trigonal Ti2ZrHfS8 in P3m1; r²SCAN+D3(BJ); lowest optical-branch frequency at the BZ center (negative for an imaginary mode) 20.66 cm-1
monoclinic YLi2SbTe2Se2 in P2/m; PET-OMAD-S (machine-learned potential); VRH shear modulus G 22.69 GPa; polycrystalline Young's modulus (Hill) 55.89 GPa; largest normal-mode wavenumber at the simulation cell's Brillouin-zone center 311.4 cm-1; ν_VRH 0.232; longitudinal wave velocity of the polycrystalline aggregate 3.514 km s⁻¹; polycrystalline transverse sound velocity 2.077 km s⁻¹
half-Heusler CoMnTe, -1.5% uniaxial deformation along [111]; PBEsol; cell volume per atom 15.9 Å³/atom
rhombohedral Al9Y2Sr in R-3m; HSE06; calculated Eg 0.00 eV
tetragonal Pd2BaP2 in P4/mmm, cell parameters taken from CaPd2P2; PBEsol; electronic DOS in a window of about ±0.2 eV centered on the Fermi energy 0.302 states/eV per atom; Drude plasma energy ħω_p averaged over directions 3.893 eV; basal-plane Drude plasma energy ħω_p 3.795 eV; c-axis Drude plasma frequency 4.080 eV; (ρλ)_avg over directions 20.73 10⁻¹⁶ Ω m²; ρλ figure of merit for basal-plane transport 21.96 10⁻¹⁶ Ω m²
rhombohedral Bi5Ga2In3 in R3m; r²SCAN; electronic DOS in a window of about ±0.2 eV centered on the Fermi energy 0.077 states/eV per atom
RuB2 in Pmmn; r²SCAN; cell volume per atom 9.0 Å³/atom [observed: volume = 8.97 Å³/atom (diffraction)]
orthorhombic Y3MgO in Pmmm; r²SCAN+D3(BJ); ΔHf -1.27 eV per atom
BaSrAuSb in F-43m; LDA; cell volume per atom 30.3 Å³/atom
rhombohedral CSi13 in R3m; PBEsol; electronic DOS in a window of about ±0.4 eV centered on the Fermi energy 0.072 states/eV per atom; VRH shear modulus G 58.97 GPa; polycrystalline Young's modulus (Hill) 147.4 GPa; single-crystal elastic constant C11 172.3 GPa; single-crystal elastic constant C12 60.96 GPa; single-crystal elastic constant C13 50.42 GPa
CdI2-type silicon disulfide in P-3m1; BEEF-vdW (remark: without LO-TO splitting); maximum zone-center phonon frequency (no LO-TO splitting) 564 cm-1 [observed: SiS2 (bulk chain structure of edge-sharing tetrahedra, Ibam): highest zone-centre phonon = 630 cm⁻¹ (Raman)]
orthorhombic Al3Au2IrTi2Hf in Amm2; SevenNet-0 (machine-learned potential) (remark: without LO-TO splitting); maximum zone-center phonon frequency (no LO-TO splitting) 337 cm-1
rhombohedral KCsBr2 in R-3m, under 1 GPa pressure; PET-MAD-S 1.6 (machine-learned potential); cell volume per atom 39.2 Å³/atom
hexagonal Al5Ag3 in P-6m2; HSE06; K0 88 GPa
triclinic NbTaSrBaO7 in P1; MACE-MPA-0+D3(BJ) (machine-learned potential) (remark: doubtful: it relaxed to a cell whose proportions differ from the given one's by over 8%); polycrystalline transverse sound velocity 2.010 km s⁻¹; ΘD (elastic) 250.1 K
Zr2NiGe in P21/m; PBEsol; lowest optical-branch frequency at the BZ center (negative for an imaginary mode) 93.35 cm-1